Calculated properties

According to evGW0@r2SCAN, Cl4 Cs1 In2 Tl1 (P2/m, monoclinic) has a calculated band-gap energy of 4.1 eV.

At the BEEF-vdW level, YCu2Si2 (I4/mmm) shows a calculated band-gap energy of 0.0 eV.

According to HSE06, Se1 Zr2 (P$\bar{3}$m1, trigonal) (on the lattice of Zr2S) has a calculated band-gap energy of 0.0 eV.

According to HSE06, As4 Ga1 In3 (P2/m, monoclinic) (at 3 GPa) has a calculated band-gap energy of 0.0 eV. In the lab, As4 Ga1 In3 (alloy, F-43m) at ambient pressure shows a band gap of 0.57 eV (13 K, photoluminescence).

According to HSEsol, NbRuNiCu (Pmmm) has a calculated band-gap energy of 0.0 eV.

According to GLLB-SC, wurtzite AlN (P6$_3$mc, hexagonal) has a calculated band-gap energy of 6.5 eV. Measurements on it find a band gap of 6.2 eV (2H, direct).

According to TPSS, As2 Ga1 In4 P3 (R3m, rhombohedral) (remark: doubtful: the gap is so narrow that the bands may be crossed or inverted) has a calculated band-gap energy of 0.1 eV.

At the DD-r2SCANH level, Cu2 Ga1 In1 O4 (P2/m, monoclinic) shows a calculated band-gap energy of 2.3 eV.

At the HSE06 level, Ca2MgO3 (P-3m1) shows a calculated band-gap energy of 5.7 eV.

At the HSE06 level, chalcopyrite CuGaSe$_2$ (+1.6% uniaxial strain along [100]) shows a calculated band-gap energy of 1.3 eV. In the lab, unstrained CuGaSe2 (I-42d) shows a band gap of 1.7 eV (experimental value quoted from Samanta).

According to HSE06, Ba1 N2 Si1 (I$\bar{4}$2d, tetragonal) has a calculated band-gap energy of 3.3 eV. Measurements on Ba1 N2 Si1 (Cmce) find an optical gap of 4.1 eV (roughly, at an unstated temperature).

At the optB88-vdW level, beta-Mg$_2$P$_2$O$_7$ (C2/m, monoclinic) shows a calculated band-gap energy of 5.3 eV.